DFT results

With MACE-MPA-0 (machine-learned potential), we obtain for SnGe [Imm2] (-2% uniaxial strain along [010]) a volume of 28.8 Å³/atom. Calculations on PbNiLa3O8 [Cmcm, No. 63] with PBE+U yield a volume of 15.6 Å³/atom. Calculations on As2GaAlN4 [P3m1] with GGA-PBE yield a volume of 15.1 Å³/atom. With MACE-MPA-0 (machine-learned potential), we obtain for Zr5Te2Se2 [C2/m, No. 12] (+1% isotropic strain within the (100) plane) a volume of 24.2 Å³/atom. With GGA-PBE, we obtain for Zr4Al2SbP [Pm] (-1.5% biaxial strain in the (001) plane) a volume of 19.6 Å³/atom. Calculations on antiperovskite Ca3NSb with r²SCAN yield a volume of 22.9 Å³/atom. Experimentally, Ca3NSb (Pm-3m) has a volume of 22.87 Å³/atom (diffraction). Calculations on Ga3YB3 [R3m, No. 160] with GGA-PBEsol yield a volume of 16.8 Å³/atom. Calculations on BeAl2CSi [P3m1] (at 3 GPa) with MACE-MPA-0 (machine-learned potential) yield a volume of 14.3 Å³/atom. Calculations on CoPtNi [I4mm] with PET-OMat-S (machine-learned potential) yield a volume of 12.6 Å³/atom. With EAM (force field), we obtain for FePtNi2 [Fm-3m] a volume of 11.5 Å³/atom. With MACE-MPA-0 (machine-learned potential), we obtain for NiPtNb [Imm2, No. 44] a volume of 14.8 Å³/atom. With AM05, we obtain for AuPd [R-3m, No. 166] a volume of 15.8 Å³/atom. With PET-OMat-S (machine-learned potential), we obtain for Sn3GeO8 [C2/m, No. 12] (-1.5% isotropic strain within the (001) plane) a volume of 11.7 Å³/atom. With Tersoff (force field), we obtain for SiGe [P3m1, No. 156] (+3.6% isotropic strain within the (0001) plane) a volume of 22.5 Å³/atom. With PET-MAD-S 1.6 (machine-learned potential), we obtain for Al6GaInN8 [Pm, No. 6] (+1.2% [010] uniaxial strain) a volume of 11.2 Å³/atom. With rSCAN, we obtain for Al2CS [P3m1, No. 156] a volume of 15.4 Å³/atom.